HMoZr in Amm2 | revPBE | electronic DOS in a window of about ±0.2 eV centered on the Fermi energy: 0.640 states/eV per atom | average electron speed at the Fermi level: 4.801 10⁵ m/s
AlFe2Mn in R-3m, -2% biaxial strain in the (11-20) plane | DFT (LDA) | largest local spin magnetic moment μ_spin: 1.889 Bohr magnetons | ΔE vs. the undeformed cell: 14.72 meV per atom | ⟨σ_∥⟩ (tension positive): -11.47 GPa
Mo3Nb in Cmmm, +2% uniaxial strain along [010], other dimensions held | DFT-r2SCAN | average nearest-neighbor distance ⟨d_NN⟩: 2.731 Å | shortest bond length from Nb to its first coordination sphere: 2.799 Å | longest Nb bond length in the first coordination shell: 2.808 Å
RuCo3Si8 in Cmmm, -2.25% biaxial strain in the (001) plane, other dimensions held | DFT-PBE | electronic DOS in a window of about ±0.4 eV centered on the Fermi energy: 0.371 states/eV per atom
beta-Ga2O3 in C2/m, -1.2% biaxial strain in the (001) plane | DFT-PBEsol | longest O bond length in the first coordination shell: 2.059 Å | strain component in the direction normal to (001): 0.837 %
ordered W0.5Mo0.5Se0.75Te1.25 in P3m1, -1% uniaxial strain along [0001] | rev-vdW-DF2 | V/N: 23.3 Å3/atom
rock-salt InN | DFT-PBEsol | incompressibility: 179 GPa; vs lab value: bulk modulus 163 GPa (rock-salt, high-pressure phase, zero-pressure value, energy-dispersive XRD)
Al3NP2 in C222, -2% uniaxial strain along [100] | DFT-PBEsol | longest P bond length in the first coordination shell: 2.356 Å | mean transverse strain ε_trans: 0.693 %
HfTi6N7 in I4/mmm, +2% biaxial strain in the (001) plane | DFT-r2SCAN | V/N: 10.2 Å3/atom
LiS2Sc in R-3m, -2% biaxial strain in the (0001) plane | PBE+D3(BJ)-ATM (remark: without LO-TO splitting) | ω_max(Γ): 384 1/cm
ordered Ba0.5Sr0.5HfO3 in R3m | DFT-PBEsol | frequency of the lowest Γ-point optical mode (negative values denote imaginary frequencies): -136.2 1/cm
Fe4P in Pm-3m | MACE-MPA-0 (machine-learned potential) | formation energy: 0.40 eV atom⁻¹
TaWSe4, sheet, +1% uniaxial strain in its plane, at right angles to a shortest lattice vector | DFT-PBE | electronic DOS in a window of about ±0.2 eV centered on the Fermi energy: 0.532 states/eV per atom | ΔE vs. the undeformed cell: 0.881 meV per atom | 2D uniaxial stress σ (positive in tension): 0.900 N/m
alpha-CoO4S | DFT-PBE | V/N: 11.6 Å3/atom; vs lab value: CoO4S (Pnma): volume 11.45 Å³/atom (diffraction)
IrO2, nanosheet | DFT-PBEsol | electronic DOS in a window of about ±0.2 eV centered on the Fermi energy: 0.822 states/eV per atom
BaB6 in Pm-3m | DFT-PBEsol | V/N: 10.9 Å3/atom; vs lab value: volume 11.11 Å³/atom (diffraction)
WMoS4, sheet, +2% uniaxial strain along a shortest lattice vector, other dimensions held | revPBE | computed min. direct gap: 1.738 eV
C15 Co2Nb in Fd-3m, +1% biaxial strain in the (001) plane | PET-MAD-S 1.6 (machine-learned potential) | V/N: 12.5 Å3/atom; vs lab value: unstrained Co2Nb (Fd-3m): volume 12.95 Å³/atom (diffraction)
ordered Sn0.4Si0.1Ge0.5 in Imm2, -1.5% biaxial strain in the (001) plane | DFT-PBE | V/N: 27.9 Å3/atom
BiLiO6Pb2 in R3, -1.5% biaxial strain in the (0001) plane | DFT-PBEsol | hole effective mass (harmonic mean over directions): 1.994 m₀ | ΔE vs. the undeformed cell: 3.740 meV per atom | ⟨σ_∥⟩ (tension positive): -2.603 GPa
InBP2 in P-4m2, +1.5% biaxial strain in the (001) plane | r2SCAN+D4 (remark: doubtful: the gap is so narrow that the bands may be crossed or inverted) | computed band gap: 0.04 eV
Bi2HgO6Ti in P4mm, at 6 GPa | PBE+D3(BJ) | computed band gap: 1.97 eV
Ag2Br6Se in Fm-3m | SCAN | average electron effective mass: 0.31 m₀
CdO3Zn2 in Imm2, +0.75% biaxial strain in the (100) plane | PET-OMAD-S (machine-learned potential) | V/N: 13.2 Å3/atom
F6Na3Sc in Fm-3m, on the lattice of Na3AlF6 | SCAN (remark: doubtful: a control may not isolate what it is meant to, or may not be quite as described) | hole effective mass (harmonic mean over directions): 3.029 m₀
MoP in P-6m2, -2.25% biaxial strain in the (0001) plane | DFT-PBE | strain component in the direction normal to (0001): 1.465 %
Cs2Ga2O3S in R-3m | DFT-HSE06 | computed min. direct gap: 3.334 eV
Bi2O8WZr in C2, +2.4% biaxial strain in the (010) plane | MACE-MPA-0 (machine-learned potential) | V/N: 14.3 Å3/atom
CoGa3 in P4_2/mnm | DFT-PBE | electronic DOS in a window of about ±0.4 eV centered on the Fermi energy: 0.385 states/eV per atom
ordered Ge0.5Si0.5O2 in P2_1, -2.4% biaxial strain in the (100) plane | DFT-PBE | computed min. direct gap: 3.879 eV
PtAl5 in P4/mmm | EAM (force field) | V/N: 15.9 Å3/atom
GaP in P-6m2 | GFN1-xTB (tight binding) | Hill shear modulus: 22.75 GPa | Hill Young's modulus E_H: 61.92 GPa | energy difference ΔE with respect to the zincblende phase: 499.7 meV per atom | ν (Hill average): 0.361 | speed of sound (longitudinal, polycrystalline): 4.937 km/s | transverse acoustic velocity v_T in polycrystalline form: 2.302 km/s; vs lab value: GaP (F-43m): shear modulus 56.5 GPa, Young's modulus 140 GPa, Poisson's ratio 0.31 (single crystal), longitudinal speed of sound 6.32 km/s (298 K), transverse speed of sound 3.75 km/s